Simulation summary

Within SevenNet-0 (machine-learned potential), the titanium tungsten silicide TiWSi4 (Amm2, #38) is found to have a mean atomic volume of 14.1 Å³ per atom.
Within PBE, ClCu4I3 (Cm, #8) (strained +1.8% in shear between [001] and [010]) is found to have a conduction-band effective mass of 0.16 m_e.
scandium orthoaluminate (I4/mcm, #140) was studied in PBE, where its heat of formation equals -3.05 eV atom⁻¹.
A sheet of GeSSeSn (both in-plane lattice constants changed by +2%) was studied in LDA, where its mean NN distance equals 2.519 Å, its thickness d from the bottommost to the topmost atom equals 2.600 Å, its minimum first-shell coordination distance d_min of Sn equals 2.536 Å and its d_max from Sn to its first coordination shell equals 2.789 Å.
Within PBEsol, Zr3O (P6322) (+1% biaxial strain in the (10-10) plane) is found to have a mean atomic volume of 17.6 Å³ per atom. Experiment gives unstrained Zr3O (R-3c) a volume of 17.83 Å³/atom (diffraction).
Within rSCAN, CoPt2Cu (R3m) is found to have a net magnetic moment μ of 0.56 μ_B/atom.
Within GFN1-xTB (tight binding), the tin lead silicide SnPbSi14 (P-42m, #111) is found to have a theoretical energy band gap of 0.00 eV.
Within r2SCAN, Ba2O6SeSr (R-3, #148) is found to have a theoretical energy band gap of 3.32 eV.